{"formula": "Hf2ZrMoN4", "sg": "P3m1", "case": "at 10 GPa", "xc": "MACE-MPA-0 (machine-learned potential)", "volume [Å^3/atom]": 11}
{"formula": "ordered Mg0.5Zn0.5S", "sg": "No. 8", "case": "under biaxial strain of -1.2% in the (001) plane", "xc": "r2SCAN meta-GGA", "elastic strain energy [meV atom⁻¹]": 2.505, "mean in-plane stress (negative in compression) [GPa]": -1.565}
{"formula": "Mn3Se2", "sg": "P4mm", "case": "+6.75% shear strain between [100] and [001]", "xc": "GGA-PBE", "magnetic moment per atom [Bohr magnetons per atom]": 1.2}
{"formula": "Li3SbO4 (lithium orthoantimonate)", "sg": "No. 31", "xc": "GGA-PBEsol", "ρ_calc [g/cm³]": 3.773, "mean nearest-neighbour (NN) spacing [Å]": 1.917, "a [Å]": 6.456, "b-axis length [Å]": 5.571, "unit-cell edge length c [Å]": 5.055, "avg. NN distance at the Sb site (4 neighbors) [Å]": 1.896}
{"formula": "RuIrGe", "sg": "No. 129", "xc": "GGA-PBEsol", "volume [Å^3/atom]": 15}
{"formula": "Sc2TiBiO6", "sg": "No. 146", "xc": "GGA-PBEsol", "volume [Å^3/atom]": 12}
{"formula": "MoReSe4", "sg": "P21/m", "xc": "PBE+D3(BJ)", "DOS within ~0.4 eV of EF [states/eV per atom]": 0.337}
{"formula": "Lu2GaScO6", "sg": "No. 187", "xc": "MACE-MPA-0+D3(BJ) (machine-learned potential)", "formation energy [eV atom⁻¹]": -3.4}
{"formula": "Hg4SeSTe2", "sg": "No. 123", "xc": "PET-OMat-S (machine-learned potential)", "remark": "without LO-TO splitting", "highest phonon wavenumber at q = 0 (without LO–TO splitting) [cm^-1]": 139}
{"formula": "ordered In0.5Al0.5N", "sg": "No. 156", "case": "-4.5% strain applied along the [0001] axis", "xc": "GGA-PBEsol", "avg. transverse strain εT [%]": 1.339}
{"formula": "LaScAl2O6", "sg": "No. 155", "xc": "SevenNet-l3i5+D3(BJ) (machine-learned potential)", "formation energy [eV atom⁻¹]": -3.3}
{"formula": "VZrGe2", "sg": "No. 65", "case": "external pressure of 5 GPa", "xc": "MACE-MPA-0 (machine-learned potential)", "volume [Å^3/atom]": 16}
{"formula": "HgZn5S4Se2", "sg": "Cm", "case": "+0.5% biaxial strain in the (001) plane", "xc": "GGA-PBE", "effective mass of electrons [m_e]": 0.11}
{"formula": "HfSSe", "sg": "No. 156", "case": "-4.5% strain applied along the [0001] axis", "xc": "rev-vdW-DF2", "computed band-gap energy [eV]": 0.6}
{"formula": "RuFe3N", "sg": "No. 5", "xc": "GGA-PBEsol", "magnetic moment per atom [Bohr magnetons per atom]": 1.3}
{"formula": "K2SiF6", "sg": "Fm-3m", "case": "-0.5% biaxial strain in the (111) plane", "xc": "HSE06@PBE", "computed minimum direct band gap [eV]": 10.47, "measured": "unstrained K2SiF6 (Fm-3m): optical gap = 9.6 eV (powder, 7.3 K, exciton peak in synchrotron VUV luminescence excitation spectrum)"}